Calculated properties

| Formula | Space group | System | lab value | Functional | Remark | Result |
|---|---|---|---|---|---|---|
| LiCuBr2 | Pmn21 | - | - | r²SCAN | doubtful: it includes the strain energy of another functional's geometry | E_form -1.12 eV/atom |
| trigonal MoTaSTe3 | P3m1, trigonal | at the lattice parameters of MoVSTe3 | - | PBE+D3(BJ) | - | average nearest-neighbor distance ⟨dNN⟩ 2.630 Å; mean distance between the tantalum site and the 3 closest atoms 2.457 Å |
| orthorhombic SrSnZr2O6 | Pmm2, orthorhombic | - | - | GGA-PBE | - | volume per atom 14.8 Å³/atom |
| HfZrNi2Al2 | Amm2 | -1% biaxial strain in the (001) plane | - | GGA-PBEsol | - | volume per atom 15.2 Å³/atom |
| tetragonal CuZnO2 | P4/nmm, tetragonal | - | - | GGA-PBEsol | - | N(E) within ~0.4 eV of EF 0.301 states/eV per atom |
| rhombohedral CoNi3Si4 | R3, rhombohedral | +2% strain applied along the [0001] axis | - | DFT-LDA | - | calculated electronic band gap 0.00 eV |
| In2PAs | P-4m2 | - | - | GGA-PBE | - | Voigt–Reuss–Hill shear modulus 27.36 GPa; Hill-averaged Young's modulus 70.06 GPa; total energy with respect to the P3m1 structure -7.05 meV per atom; νH 0.280; estimated Vickers hardness (empirical correlation) 4.132 GPa; longitudinal acoustic velocity (polycrystalline average) 4.245 km/s |
| orthorhombic VTiSi2 | Cmmm, orthorhombic | - | - | PET-MAD-S 1.6 (machine-learned potential) | - | E_form -0.40 eV/atom |
| monoclinic Sr2PbSnO6 | C2/m, monoclinic | - | - | GW (G0W0@PBE) | - | calculated electronic band gap 1.50 eV |
| rhombohedral PtNi3 | R-3m, rhombohedral | ferromagnetic (11-20) sheets with alternating magnetization | - | GGA-PBEsol | doubtful | N(E) within ~0.4 eV of EF 1.967 states/eV per atom |
| hexagonal InAlO3 | P63/mmc, hexagonal | +2% isotropic strain within the (10-10) plane | - | DFT-LDA | - | conduction-band effective mass 0.27 m_0 |
| tetragonal Ge2Zn3As2O2 | I4/mmm, tetragonal | - | - | revPBE | - | N(E) within ~0.2 eV of EF 0.069 states/eV per atom |
| rhombohedral In2O3 | R3m, rhombohedral | - | In2O3 (Ia-3): highest zone-centre phonon 636 cm⁻¹ (at 10 K, by Raman spectroscopy, on a single crystal) | PET-OMat-S+D3(BJ) (machine-learned potential) | without LO-TO splitting | maximum zone-center phonon frequency (no LO-TO splitting) 586 cm-1 |
| hexagonal HfNb5N6 | P-6m2, hexagonal | - | - | optB88-vdW | - | N(E) within ~0.4 eV of EF 0.239 states/eV per atom |
| Ni6MnO8 | R-3m | +0.5% biaxial strain in the (0001) plane | - | GGA-PBE | doubtful | strain energy 0.306 meV per atom |
| trigonal Si2CGe | P3m1, trigonal | +1% isotropic strain within the (0001) plane | - | GGA-PBEsol | - | cell length a 3.411 Å; unit-cell parameter c 17.94 Å; theoretical density 3.880 g/cm3; average nearest-neighbor distance ⟨dNN⟩ 2.055 Å; shortest bond length from C to its first coordination sphere 1.891 Å; longest C–neighbour distance in the first coordination sphere 2.043 Å |
| orthorhombic CaPbTi2O5S | Amm2, orthorhombic | at 10 GPa | - | HSE | - | calculated smallest direct gap 2.755 eV |
| 2H-WTe2 | - | - | - | rVV10 | - | conduction-band effective mass 0.46 m_0 |
| rhombohedral BaSnS2 | R-3m, rhombohedral | - | BaSnS2 (monoclinic, P21/c): Debye temperature 198 K (powder, calorimetric, heat capacity) | PET-OMat-S (machine-learned potential) | - | elastic tensor component C44 35.72 GPa; νH 0.275; longitudinal acoustic velocity (polycrystalline average) 4.137 km/s; transverse sound velocity vt of the polycrystalline aggregate 2.304 km/s; elastic-constant Debye temperature TD 247.2 K |
| trigonal Au7In3Sn2Bi3 | P3m1, trigonal | -0.5% isotropic strain within the (0001) plane | - | PET-MAD-S 1.6 (machine-learned potential) | - | volume per atom 24.5 Å³/atom |
| VFeGe | P-62m | - | - | GGA-PBEsol | - | volume per atom 12.6 Å³/atom |
| W3MoS8 | P-6m2 | -1.5% biaxial strain in the (0001) plane | - | PBE+D3(BJ) | - | lowest zone-center optical phonon frequency (negative if imaginary) 21.21 cm-1; mean clamped-ion dielectric constant 11.82 |
| Ca3NP | Pm-3m | - | - | DFT-LDA | without LO-TO splitting | maximum zone-center phonon frequency (no LO-TO splitting) 406 cm-1 |
| triclinic Ge5SSe2Te2 | P1, triclinic | Cm-type order, 40% pairs of dissimilar atoms | - | DFT-LDA | doubtful: it includes the strain energy of another functional's geometry | total energy minus that of the Cm configuration in which 0% of pairs are unlike 3.254 meV per atom |
| Co3Ag | Pmmm | -3% biaxial strain in the (001) plane | - | GGA-PBEsol | - | net spin moment 1.23 μB/atom |
| hexagonal LiO | - | biaxially strained by +1.5% in the (0001) plane, cell otherwise fixed | - | GGA-PBEsol | - | average nearest-neighbor distance ⟨dNN⟩ 1.799 Å; shortest bond length from O to its first coordination sphere 1.532 Å; longest O–neighbour distance in the first coordination sphere 1.532 Å |
| AgAlO2 | P63/mmc | +1.5% biaxial strain in the (0001) plane, other dimensions held | unstrained AgAlO2 (orthorhombic β, Pna21): band gap 2.95 eV | GW (G0W0@PBEsol) | - | calculated electronic band gap 2.74 eV |
| monoclinic ZrSi2N4 | P21/m, monoclinic | - | - | GGA-PBEsol | - | volume per atom 12.4 Å³/atom |
| rhombohedral BiSbSe2Te | R3m, rhombohedral | biaxially strained by +2.4% in the (0001) plane, cell otherwise fixed | - | PBE+D3(BJ) | - | strain energy 10.46 meV per atom; mean in-plane stress σ∥ (positive = tensile) 2.311 GPa |
| monoclinic PbGeSiN4 | Pm, monoclinic | - | - | GLLB-SC | - | conduction-band effective mass 0.26 m_0 |
| tetragonal TiNiSi2 | P4/mmm, tetragonal | - | - | DFT-LDA | - | N(E) within ~0.2 eV of EF 0.478 states/eV per atom |
| triclinic NaLiLa2Hf4O12 | P1, triclinic | at the lattice parameters of NaLiLa2Ti4O12 | - | GGA-PBEsol | - | average nearest-neighbor distance ⟨dNN⟩ 2.051 Å; mean distance between the hafnium site and the 6 closest atoms 2.015 Å |